Simulation summary

Q: What does PBEsol give for MgMnSe2 (P4/mmm) (3 + 3 superlattice) (remark: not the ground state)?
A: The calculated band gap is 0.00 eV.

When Ti3Al (P63/mmc) is measured, the band gap is 0 eV (metallic, no gap).
Task: estimate the vdW-DF3-opt1 result for D019 Ti₃Al.
Answer: calculated band gap 0.00 eV

Task: estimate the PBEsol result for Co₂PtNi₃ (Amm2, orthorhombic).
Answer: calculated band gap 0.00 eV

Q: What does DD-RSH-CAM give for SrCaMgH₆ (P3̄m1, trigonal) (superlattice period 2 + 2)?
A: The calculated band gap is 3.83 eV.

Q: What does PBEsol+DMFT give for Pt2CoNi2Al3 (R3m)?
A: The calculated band gap is 0.00 eV.

Q: What does HSE06 give for BaSrO₂ (P6̄m2, hexagonal) (superlattice period 3 + 3)?
A: The calculated band gap is 3.96 eV.

Q: What does LDA+SOC give for CsMnBr₃ (P6₃/mmc, hexagonal) (remark: not the ground state)?
A: The calculated band gap is 0.77 eV.

Task: estimate the LDA result for BiInAs₂ (R3m, rhombohedral).
Answer: calculated band gap 0.00 eV

Task: estimate the HSE06+D3(BJ) result for SnPbO₂ (P4mm, tetragonal) (superlattice period 1 + 1).
Answer: calculated band gap 1.08 eV

Q: What does PBEsol give for CoSnPb (P4/mbm) (1 + 1 superlattice)?
A: The calculated band gap is 0.00 eV.

Q: What does HSE06 give for VPdIr2Pt2 (Cm) (2 + 2 superlattice)?
A: The calculated band gap is 0.00 eV.

Q: What does PBE0 give for Cs₂PdSb₂ (Cmcm, orthorhombic)?
A: The calculated band gap is 2.01 eV.

Measurements on NbS2 (P63/mmc) find a band gap of 0 eV (a metal, no gap).
Task: estimate the rVV10 result for 1T-NbS₂.
Answer: calculated band gap 0.00 eV

Measurements on AgF2 (alpha-AgF2, Pbca) find a band gap of 2.2 eV (ceramic, spectroscopic ellipsometry).
Task: estimate the rev-vdW-DF2 result for AgF₂ (Immm, orthorhombic).
Answer: calculated band gap 0.00 eV

Q: What does PBEsol+DMFT give for Co₂AgAl (P4/mmm, tetragonal)?
A: The calculated band gap is 0.00 eV.

Q: What does HSE03 give for MoPdPt (Cmmm, orthorhombic) (superlattice period 1 + 1)?
A: The calculated band gap is 0.00 eV.

Q: What does HSEsol give for K₂Al₂SeS₃ (Cm, monoclinic)?
A: The calculated band gap is 2.85 eV.

Q: What does HSE06 give for AlTe (Fm3̄m, cubic)?
A: The calculated band gap is 0.00 eV.

Task: estimate the HSE06 result for HfInN2 (P4/mmm) (1 + 1 superlattice).
Answer: calculated band gap 0.00 eV

As measured, Ba0.5Sr0.5TiO3 (alloy, Pm-3m) has an optical gap of 3.96 eV (film).
Task: estimate the B3LYP result for BaSrTi₂O₆ (Pmm2, orthorhombic) (superlattice period 1 + 1).
Answer: calculated band gap 3.77 eV

Task: estimate the DD-RSH-CAM result for CsBrCl2 (R-3m).
Answer: calculated band gap 5.54 eV

Task: estimate the BEEF-vdW result for InCrFBrCl (Pmmm, orthorhombic) (superlattice period 1 + 1).
Answer: calculated band gap 0.00 eV

Task: estimate the LAK result for LaNiCuSi2 (P4/nmm).
Answer: calculated band gap 0.00 eV

Task: estimate the PBEsol+DMFT result for CrHfC₂ (I4₁/amd, tetragonal).
Answer: calculated band gap 0.00 eV

Q: What does LDA give for Re₂S₂SeTe (P3m1, trigonal)?
A: The calculated band gap is 0.00 eV.

Q: What does HSE06 give for MgCdTe₂ (Pmmm, orthorhombic) (superlattice period 3 + 3)?
A: The calculated band gap is 0.00 eV.

Experimentally, GeS2 (phase not stated) has a band gap of 3.4 eV.
Q: What does LDA give for 1T-GeS₂ (P3̄m1, trigonal)?
A: The calculated band gap is 0.44 eV.

Q: What does DD-RSH-CAM give for TiGeO₄ (P2₁, monoclinic) (superlattice period 4 + 4)?
A: The calculated band gap is 7.73 eV.

Task: estimate the LC-ωPBE result for MgCN2 (R-3m).
Answer: calculated band gap 10.49 eV

Task: estimate the PBEsol result for L10 VPt.
Answer: calculated band gap 0.00 eV

Task: estimate the HSE06 result for TiCrMn (I4mm).
Answer: calculated band gap 0.00 eV

Q: What does HSE06 give for SnGeSi₆ (I4̄, tetragonal) (superlattice period 1 + 1)?
A: The calculated band gap is 1.06 eV.